Computed values

With PET-OMat-S (machine-learned potential), we obtain for rhombohedral CsErS₂ (cesium erbium sulfide) [#166] (+1.2% (0001) biaxial strain) a lowest optical phonon at the zone centre (negative if imaginary) of 51.09 cm⁻¹.

Calculations on orthorhombic La₂Ni₈AlSi (lanthanum nickel aluminum silicide) [#71] with PBEsol+DMFT yield a largest lasting moment of a d shell in the paramagnet of 0.065 μB, a largest instantaneous moment of a d shell of 1.009 μB and a mass enhancement of the quasiparticles of 1.326.

Calculations on HfTiCN [P-6m2] with PET-MAD-S 1.6 (machine-learned potential) yield a shear modulus (Hill average) of 147.1 GPa, a Young's modulus (Hill average) of 364.8 GPa, an elastic constant C11 of 469.4 GPa, an elastic constant C12 of 129.7 GPa, an elastic constant C13 of 105.4 GPa and an elastic constant C33 of 484.5 GPa.

With DSH, we obtain for rhombohedral Ba₃Lu₄O₉ (barium lutetium oxide) [#155] (shear strain of +1.8% between the [112̄0] and [11̄00] directions) a calculated band gap of 6.0 eV. Experiment gives unstrained Ba3Lu4O9 (R3) a band gap of 5.64 eV (powder, diffuse reflectance).

Calculations on bct silicon [#139] with HSE yield a lattice constant a of 6.644 Å, a lattice constant c of 3.837 Å, a density of 2.203 g/cm³, a mean distance to the nearest neighbour of 2.340 Å, a shortest distance from Si to its first shell of neighbours of 2.340 Å and a longest distance from Si to its first shell of neighbours of 2.374 Å. In the lab, Si (phase not stated) shows a density of 2.33 g/cm³ (p+ diffused layer).

Calculations on SrCa3S4 [P4/mmm] (-1.5% uniaxial strain along [110]) with GGA-PBEsol yield a lowest optical phonon at the zone centre (negative if imaginary) of 71.92 cm⁻¹, a mean electronic relative permittivity of 5.142 and a long-wavelength refractive index (mean over directions) of 2.268.

Calculations on HgB2C8N8 [P-3m1] (+3% biaxial strain in the (0001) plane) with HSE06+D3 yield a lowest optical phonon at the zone centre (negative if imaginary) of 51.14 cm⁻¹.

Calculations on BaAg2Sn2 [I4/mmm] (+0.75% biaxial strain in the (100) plane) with GGA-PBEsol yield a lattice constant c of 11.46 Å, a density of 7.466 g/cm³, a mean distance to the nearest neighbour of 2.958 Å, a shortest distance from Sn to its first shell of neighbours of 2.777 Å, a longest distance from Sn to its first shell of neighbours of 2.887 Å and a strain normal to the (100) plane of -0.494 %. Experimentally, unstrained BaAg2Sn2 (ThCr2Si2 type, I4/mmm) has a = 4.81, c = 11.35 Å (X-ray diffraction) and a density of 7.47 g/cm³ (X-ray density, X-ray diffraction).